{"formula": "TiCo2Be", "sg": "Fm-3m", "xc": "PBEsol", "remark": "doubtful", "electronic density of states near the Fermi level (within about 0.2 eV) [states/eV per atom]": 0.164}
{"formula": "HfZrO4", "sg": "P-4m2", "case": "at 12 GPa", "xc": "HSE06@PBE", "calculated E_gap [eV]": 6.2}
{"formula": "BaSrZr2O6", "sg": "P4/mmm, No. 123", "case": "biaxial ε_∥ = +1.2%, (001) plane", "xc": "PET-OMat-S+D3(BJ) (machine-learned potential)", "volume [Å³/atom]": 15}
{"formula": "Os2Al3", "sg": "I4/mmm, No. 139", "xc": "PET-MAD-S 1.6 (machine-learned potential)", "volume [Å³/atom]": 14}
{"formula": "beta-MnNi", "case": "biaxial ε_∥ = -1.2%, (110) plane", "xc": "MEAM (force field)", "remark": "not the ground state", "volume [Å³/atom]": 12, "experiment": "unstrained MnNi (Pm-3m): volume 13.23 Å³/atom (diffraction)"}
{"formula": "BaAl4", "sg": "I4/mmm, No. 139", "xc": "optB86b-vdW", "electronic density of states near the Fermi level (within about 0.2 eV) [states/eV per atom]": 0.264}
{"formula": "HfSnS4", "sg": "P-4m2", "xc": "MACE-MPA-0 (machine-learned potential)", "volume [Å³/atom]": 22}
{"formula": "Ga2AsSb", "sg": "P3m1, No. 156", "xc": "PBE", "remark": "doubtful", "G_VRH [GPa]": 32.62, "E_Hill [GPa]": 80.63, "C11 [GPa]": 98.21, "C12 [GPa]": 31.21, "C13 [GPa]": 20.80, "C33 [GPa]": 116.0}
{"formula": "VPtS4", "sg": "P2/m", "xc": "LDA", "electronic density of states near the Fermi level (within about 0.2 eV) [states/eV per atom]": 0.433, "spin polarisation in the vicinity of the Fermi level [%]": 72.47, "highest spin magnetic moment among all atomic sites [μB]": 1.044}
{"formula": "Ca2ZrTiO6", "sg": "P4/mmm, No. 123", "xc": "PBEsol", "calculated E_gap [eV]": 1.6}
{"formula": "VSiC2", "sg": "P6_3mc, No. 186", "xc": "PBE", "electronic density of states near the Fermi level (within about 0.2 eV) [states/eV per atom]": 0.498}
{"formula": "CuPt", "sg": "P4/mmm", "case": "at 3 GPa", "xc": "PBE", "(V − V_0)/V_0 [%]": -1.515}